DFT results

We ran PBE on Cu replacing Li (Cu(Li)) in LiCa₂Mg (Fm-3m, No. 225) (substituted fraction x = 1/8) and found that its density of states N(E) averaged over approximately EF ± 0.4 eV is 0.904 states/eV per atom. We ran PBE on D011 nickel trialuminide and found that its density of states N(E) averaged over approximately EF ± 0.4 eV is 0.283 states/eV per atom. We ran PBE+D3(BJ) on tetragonal lanthanum dicarbide (I4/mmm, No. 139) (remark: doubtful: it includes the strain energy of another functional's geometry) and found that its ΔEf is -0.22 eV per atom. In the lab, it shows a formation enthalpy of -17 kcal/mol (298 K). When the neutral Si vacancy (V(Si)) (next to 5 Si and 5 Ti) in Ti₃MoSi₈ (C222, No. 21) (36-site supercell, all Δμ = 0 relative to the elemental phases) is calculated with MACE-MPA-0 (machine-learned potential), the E_form is 1.90 eV. We ran PBE on zirconia (Pca2₁, No. 29) and found that its cell volume per atom is 11.6 Å^3/atom. Measurements on it find a volume of 11.28 Å³/atom (diffraction). We ran PBE+D3(BJ) on CdZn₅S₄Se₂ (Cm, No. 8) (remark: doubtful: it includes the strain energy of another functional's geometry) and found that its ΔEf is -0.75 eV per atom. When MoRu (P-6m2, No. 187) is calculated with PBEsol, the cell volume per atom is 14.3 Å^3/atom. We ran PBEsol on Sn₂SiHfO₈ (Pmmm, No. 47) and found that its cell volume per atom is 11.3 Å^3/atom. We ran PBE on Hf₄AgZnAl₆ (C2/m, No. 12) and found that its density of states N(E) averaged over approximately EF ± 0.4 eV is 0.560 states/eV per atom. When the (100) surface of epsilon-Cu₃Sn (Pmmn, No. 59) (8.5 Å slab) is calculated with PBEsol+D3(BJ), the WF is 4.66 eV. We ran LDA on the (10-10) surface of α-sodium disulfide (P-62m, No. 189) (17.7 Å slab) and found that its ionization potential is 3.95 eV. We ran PET-MAD-S 1.6+D3(BJ) (machine-learned potential) on BaSr₇Zn₄S₁₂ (Pm, No. 6) and found that its GH is 31.89 GPa, its E_Hill is 79.79 GPa, its highest zone-center phonon frequency of the computed cell is 340.2 1/cm, its excess enthalpy over a mechanical mixture of Pnma Sr₂ZnS₃ and Pnma Ba₂ZnS₃ is 0.676 meV/atom, its Poisson's ratio from the Hill-averaged bulk and shear moduli is 0.251 and its polycrystalline P-wave velocity is 4.837 km/s. We ran PBEsol on the (111) surface of SrBi3 (Pm-3m) (5.8 Å film) and found that its density of states N(E) averaged over approximately EF ± 0.2 eV is 0.630 states/eV per atom. We ran PBEsol on the neutral O vacancy (V(O)) in AgAuO (Cmme, No. 67) (24-site supercell) and found that its avg. 1NN radial relaxation around the defect (+ outward, − inward) is -0.388 Å and its displacement d_max of the most displaced host atom is 0.542 Å. We ran PBE on Ta substituting for W in WReO6 (P4/mmm) (1 in 4) (remark: doubtful) and found that its density of states N(E) averaged over approximately EF ± 0.4 eV is 0.153 states/eV per atom. We ran r²SCAN on the (11-20) surface of HfGa (P-6m2, No. 187) (10.9 Å slab) (remark: doubtful: it includes the strain energy of another functional's geometry) and found that its surface formation energy is 1.37 J/m^2. We ran PBEsol on Mn replacing Al (Mn(Al)) (site 1 of 3) in Ga₅Al₃N₈ (P3m1, No. 156) (16.7% Mn doping) and found that its unit cell dimension a is 3.156 Å, its cell parameter along the c axis is 20.55 Å, its average bond length at the dopant site (4 nearest neighbors) is 1.954 Å and its ΔV/V (per-atom volumes) is 0.488 %. When Pt substituting for Cu in TiCuAl4 (I-4m2) (1 in 4) is calculated with PBE, the density of states N(E) averaged over approximately EF ± 0.4 eV is 0.427 states/eV per atom. We ran PBE0@PBE on an atomically thin sheet of Ga₂SeS (R3m, No. 160) (2-layer slab) (remark: doubtful) and found that its ionization potential is 6.20 eV. When the (010) surface of Zr₂NiP (P2₁/m, No. 11) (5.5 Å slab) is calculated with LDA (remark: doubtful: it includes the strain energy of another functional's geometry), the surface formation energy is 2.37 J/m^2. We ran PBE on the (11-20) surface of MgZnSSe (P3m1) (12.1 Å film) and found that its surface formation energy is 0.29 J/m^2. When the (110) surface of rock-salt BaO (Fm-3m) (6.0 Å film) is calculated with PBEsol, the electron affinity is 1.65 eV. Experimentally, BaO (Fm-3m) has an electron affinity of 1 eV (single crystal, approximate value, optical). We ran revPBE+D3 on Si replacing P (Si(P)) in cesium dihydrogen phosphate (P2₁/m, No. 11) (substituted fraction x = 1/4) and found that its cell spin magnetic moment is 1 μ_B and its highest spin magnetic moment among all atomic sites is 0.106 μ_B. We ran PET-MAD-S 1.6 (machine-learned potential) on the neutral Si vacancy (V(Si)) (site 1 of 4) in GeSi₄C (Imm2, No. 44) (30-site supercell, all Δμ = 0 relative to the elemental phases) and found that its E_form is 1.50 eV.